First-principles data

Q: What does r²SCAN+rVV10 give for Li2Cu2TiS4 (I-42m)?
A: The calculated largest gap near EF is 1.834 eV and the calculated energy of the lowest unoccupied state relative to the highest occupied state is 1.834 eV.

Task: estimate the LDA result for a lanthanum dopant on a scandium site (site 2 of 2) in Sc₂S₃ (No. 70) (1 in every 16 substituted).
Answer: calculated largest gap near EF 0.941 eV and calculated energy of the lowest unoccupied state relative to the highest occupied state 0.941 eV
Experimentally, undoped Sc2S3 (Fddd) has a band gap of 2.53 eV (powder, diffuse reflection spectroscopy).

Q: What does HSE06 give for a nitrogen dopant on a silicon site in BaSi₂ (No. 212) (3.12% N doping) (remark: doubtful)?
A: The calculated largest gap near EF is 0.321 eV and the calculated energy of the lowest unoccupied state relative to the highest occupied state is 0.000 eV.
When undoped BaSi2 (phase not stated) is measured, the band gap is 1.3 eV (indirect, approximate).

Q: What does HSE06 give for an indium dopant on a cadmium site (site 1 of 2) in MgCd₂Zn₃O₆ (No. 6) (1 in every 4 substituted)?
A: The calculated largest gap near EF is 1.603 eV and the calculated energy of the lowest unoccupied state relative to the highest occupied state is 0.000 eV.

Q: What does HSE06 give for a niobium dopant on a zinc site in ZnSiO₃ (No. 72) (12.5% Nb doping)?
A: The calculated largest gap near EF is 3.923 eV, the calculated energy of the lowest unoccupied state relative to the highest occupied state is 0.645 eV and the largest atomic spin magnetic moment is 2.040 μ_B.

Task: estimate the r2SCAN result for C substituting for Si in high-pressure clinoenstatite (MgSiO3) (C2/c) (25% C).
Answer: calculated largest gap near EF 5.143 eV and calculated energy of the lowest unoccupied state relative to the highest occupied state 5.143 eV
When undoped MgSiO3 (enstatite, Pbca) is measured, the band gap is 8.8 eV (300 K, normal-incidence specular reflectance).

Q: What does r²SCAN+rVV10 give for a gallium dopant on a cadmium site (site 1 of 2) in CdZnS₂ (No. 8) (1 in every 8 substituted)?
A: The calculated largest gap near EF is 1.815 eV and the calculated energy of the lowest unoccupied state relative to the highest occupied state is 0.000 eV.

Q: What does B3LYP give for Al₄AsSb₃ (No. 156)?
A: The calculated largest gap near EF is 1.497 eV and the calculated energy of the lowest unoccupied state relative to the highest occupied state is 1.497 eV.

Task: estimate the HLE16 result for Mg substituting for Ca in CaB2H8 (P42/m) (1 in 4).
Answer: calculated largest gap near EF 5.653 eV and calculated energy of the lowest unoccupied state relative to the highest occupied state 5.653 eV

Task: estimate the r²SCAN+rVV10 result for beta-InSe.
Answer: calculated largest gap near EF 0.833 eV and calculated energy of the lowest unoccupied state relative to the highest occupied state 0.833 eV
As measured, it has a band gap of 1.34 eV (as the energy of the lowest free exciton, at 17 K, by optical absorption, on a single crystal).

Task: estimate the HSE06 result for neutral gallium on the indium site (site 4 of 7) in In₇GaP₇Sb (No. 8) (supercell size: 32 atoms).
Answer: calculated largest gap near EF 0.711 eV and calculated energy of the lowest unoccupied state relative to the highest occupied state 0.711 eV

Q: What does r²SCAN+D3(BJ)-ATM+SOC give for CoSb2-type IrN₂?
A: The calculated largest gap near EF is 0.452 eV and the calculated energy of the lowest unoccupied state relative to the highest occupied state is 0.452 eV.